According to HSE06 hybrid DFT, TiSn$_{15}$H$_{64}$ [P1, triclinic] has a calculated band gap E$_{g}$ of 3.00 eV. At the r2SCAN meta-GGA level, interstitial H in Cu7Ag [Pmmm] shows a binding energy for single-H insertion of -0.38 eV, an effective volume of one added hydrogen atom of 2.7 Å³ and a H-induced change in net cell magnetic moment (one atom added) of 0.00 μB. At the r2SCAN meta-GGA level, a (111)-oriented surface of Mn$_{2}$Fe$_{21}$B$_{6}$ [Fm-3m, cubic] (remark: on (111), next to Fe) shows a DFT-r2SCAN reaction barrier for H$_{2}$ dissociation from the adsorbed molecular precursor of 0.04 eV and an energy of the H$_{2}$ dissociation transition state with the r2SCAN functional of -0.29 eV. At the r2SCAN0 level, Ca23CrHf4O32 [P2/m] shows a calculated band gap E$_{g}$ of 4.54 eV. At the r2SCANh level, Bi$_{8}$In$_{7}$AlO$_{24}$ [P1, triclinic] shows a calculated energy gap including spin-orbit interaction of 3.74 eV, a ρ$_{calc}$ of 8.63 g cm⁻³ and an energy relative to competing phases of 54 meV atom⁻¹. According to GW (G₀W₀@r2SCAN), Sr$_{2}$GeS$_{4}$ [Ama2, orthorhombic] (start: r²SCAN) has a calculated band gap E$_{g}$ of 4.46 eV. At the r2SCAN meta-GGA level, Y16RhSi31 [Fmm2] shows a G of 30 GPa and an elastic modulus of 81 GPa. At the r2SCAN meta-GGA level, AuSbTe [C2/c, monoclinic] shows a net magnetic moment μ of 0.00 μ_B/atom. At the r2SCAN meta-GGA level, breyite (calcium metasilicate) shows a formation energy of -3.26 eV atom⁻¹. Experimentally, it has a formation enthalpy of -390.9 kcal/mol (β-wollastonite). At the r2SCAN+rVV10 level, Ga2Se3 [R-3m] shows a barrier height for layer gliding of 3.05 meV/Å^2. According to r2SCAN meta-GGA, the (131) surface of CaMg2Cu2 [Cmmm] has a surface energy per unit area of 0.90 J/m^2. At the r2SCAN+U level, the (100) surface of CsFeSiO4 [Pna21] (remark: may be polar) shows a surface energy per unit area of 0.94 J/m^2. At the r2SCAN+rVV10 level, a (101)-oriented surface of AgZn$_{2}$GaSe$_{4}$ [I-42m, tetragonal] shows a surface energy per unit area of 0.59 J/m^2. At the a hybrid's calculation of manganese's light (HSE06 ΔSCF on r2SCAN+U's structure, scaled to measurement) level, cubic perovskite cesium magnesium fluoride shows a Mn²⁺ photoluminescence (PL) energy of 2.333 eV. At the the study of a defect (r2SCAN+rVV10, against HSE06's band edges) level, interstitial Zn in CaCd2Sb2 [P-3m1] shows a ΔH$_{f}$ of the defect at E$_{F}$ = E$_{VBM}$ + E$_{g}$/2 in its most favorable growth limit of 1.63 eV and an interstitial formation energy at mid-gap (elemental reference) of 1.63 eV. At the a search for surface states (r2SCAN) level, AgGaTeSe [I212121] (remark: may differ on a face or cut of like energy) shows a calculated extent of unoccupied surface states into the band gap of 0.00 eV, a calculated energy by which filled surface states extend into the bandgap of 0.00 eV and a calculated combined extension of occupied and unoccupied surface states into the gap of 0.00 eV. According to r2SCAN+rVV10, CoCd$_{4}$Zn$_{3}$Sn$_{8}$Sb$_{16}$ [I-4, tetragonal] (remark: the magnetic order is undecided) has a largest local moment of 2.09 μB, a J$_{s}$ of 0.03 T and a magnitude of the spin polarization at the Fermi level of 14 %. According to r2SCAN meta-GGA, Sc$_{4}$SiSe$_{3}$ [I4/mmm, tetragonal] has a G of 56 GPa and an elastic modulus of 138 GPa. According to HSE06 hybrid DFT, double perovskite barium zinc tungstate has a formation energy of -2.50 eV atom⁻¹. According to r2SCAN+rVV10, a (100)-oriented surface of Cs$_{2}$SnTe$_{4}$ [Pnma, orthorhombic] has a surface energy per unit area of 0.27 J/m^2. According to r2SCAN+rVV10, v$_{\mathrm{Br}}^{0}$ in gold(III) bromide (AuBr$_{3}$) [P2$_{1}$/c, monoclinic] (Br-rich growth conditions) has an E$_{form}$ of 1.10 eV. According to the study of adsorption in HSE06+D4 (starting from r2SCAN's structures), a (111)-oriented surface of Pd$_{5}$Se [C2/m, monoclinic] has an E$_{ads}$(C) from HSE06+D4 of 1.37 eV. At the r2SCAN+rVV10 level, the (100) surface of HfTiSe4 [P2/m] shows a surface energy per unit area of 0.17 J/m^2. At the r2SCAN+U level, AgV2O6 [P-1] (element: O, face: (1 0 1)) shows an energy to create one oxygen vacancy on a crystal facet of 0.34 eV. According to the study of a defect (r2SCAN, against HSE06's band edges), interstitial Co in β-FeP4 [C2/c] has a ΔH$_{f}$ of the defect at E$_{F}$ = E$_{VBM}$ + E$_{g}$/2 in its most favorable growth limit of 2.81 eV and an interstitial formation energy at mid-gap (elemental reference) of 1.47 eV. At the HSEsol level, Zn$_{8}$Ge$_{8}$Sb$_{15}$N [C2, monoclinic] shows a formation energy of 0.01 eV atom⁻¹. At the r2SCAN, without spin-orbit coupling, over all directions level, wurtzite zinc oxide shows a CBM effective mass of 0.21 m_0. Measurements on ZnO (P63mc) find an electron mass of 0.3 m_e. According to r2SCAN meta-GGA, a (103)-oriented surface of LaNi$_{2}$P$_{2}$ [I4/mmm, tetragonal] (without spin polarization) has a surface energy per unit area of 0.86 J/m^2. According to r2SCAN meta-GGA, a (211)-oriented surface of CaY$_{2}$O$_{4}$ [Fd-3m, cubic] (remark: may be polar) has a surface energy per unit area of 1.49 J/m^2. At the r2SCAN meta-GGA level, a (110)-oriented surface of Ti$_{2}$Ni$_{21}$B$_{6}$ [Fm-3m, cubic] shows a surface energy per unit area of 2.67 J/m^2. According to r2SCAN+rVV10, Cu$_{2}$ZnSiTe$_{2}$S$_{2}$ [Fmm2, orthorhombic] has a mean atomic volume of 21.7 Å³ per atom. At the r2SCAN meta-GGA level, ScMn$_{2}$Al$_{5}$ [I4/mmm, tetragonal] (without spin polarization) shows a mean atomic volume of 14.8 Å³ per atom.